PBEsol predicts that V4ZnC2S in No. 187 has an electron-phonon resistivity at 300 K of 40.3 micro-ohm cm.
HSE06 predicts that LiBa2CuAs2 in No. 187 (on the lattice of LiBa2CuSb2) has a calculated smallest direct gap of 0.679 eV.
HISS gives CaCd2ZnTe4 in R3m (remark: doubtful: the cell is unstable against strain in DFT) a GH of 6.68 GPa, a VRH-averaged elastic modulus E of 18.96 GPa, an elastic modulus C11 of 56.41 GPa, an elastic modulus C12 of 29.35 GPa, an elastic modulus C13 of 26.31 GPa and an elastic modulus C33 of 72.25 GPa.
r2SCAN+SOC gives NiAs-type IrSn a mean atomic volume of 19.5 A^3/atom. Experimentally, it has a volume of 19.05 Å³/atom (diffraction).
HSE06 gives Ti4Ni4In2BiSb in No. 82 (-1.5% biaxial strain in the (001) plane) a mean atomic volume of 16.9 A^3/atom.
HSE06+BSE predicts that LuCoH6 in No. 166 (+0.75% biaxial strain in the (0001) plane) (remark: doubtful) has an Eb (lowest direct exciton) of 0.488 eV.
B3LYP gives SiGe in No. 156 (at 6 GPa) (remark: without LO-TO splitting) a maximum zone-center phonon frequency (no LO-TO splitting) of 437 cm-1. Experimentally, Si0.5Ge0.5 (diamond-type random alloy, Fd-3m) has a highest zone-centre phonon of 490 cm⁻¹ (film, 300 K, Raman scattering).
PET-MAD-S 1.6 (machine-learned potential) gives BaZn3Al4 in No. 123 a GH of 38.69 GPa, a VRH-averaged elastic modulus E of 95.80 GPa, an elastic modulus C11 of 103.9 GPa, an elastic modulus C12 of 31.76 GPa, an elastic modulus C13 of 42.15 GPa and an elastic modulus C33 of 110.3 GPa.